DFT results

formula & space group & method & remark & volume [Å3/atom] & measured \\
\hline
Na$_{2}$ZnGe$_{2}$Se$_{6}$ & I4/mcm & rev-vdW-DF2 & - & 26.0 & volume 25.62 Å³/atom (293 K, diffraction) \\
Na$_{3}$AlF$_{6}$ (sodium aluminum fluoride) & P2$_{1}$/c & DFT-PBEsol & - & 11.9 & volume 11.75 Å³/atom (diffraction) \\
Fe$_{2}$BP$_{3}$O$_{12}$ & P6$_{3}$/m & AM05 & - & 11.8 & volume 11.52 Å³/atom (293 K, diffraction) \\
KSb & P2$_{1}$/c & rev-vdW-DF2 & - & 37.8 & volume 37.95 Å³/atom (diffraction) \\
orthorhombic silicon disulfide & Ibam & AM05 & it relaxed far from the starting structure & 73.2 & volume 24.96 Å³/atom (diffraction) \\
EuBiW$_{2}$O$_{9}$ & Pnma & r2SCAN+rVV10 & - & 13.9 & volume 13.99 Å³/atom (293 K, diffraction) \\
KTiO(AsO$_{4}$) (potassium titanyl arsenate) & Pna2$_{1}$ & r2SCAN+rVV10 & - & 14.4 & volume 14.56 Å³/atom (diffraction) \\
BaGa$_{4}$Se$_{7}$ (BGSe) & Pc & DFT-PBEsol & - & 25.9 & volume 26.01 Å³/atom (93 K, diffraction) \\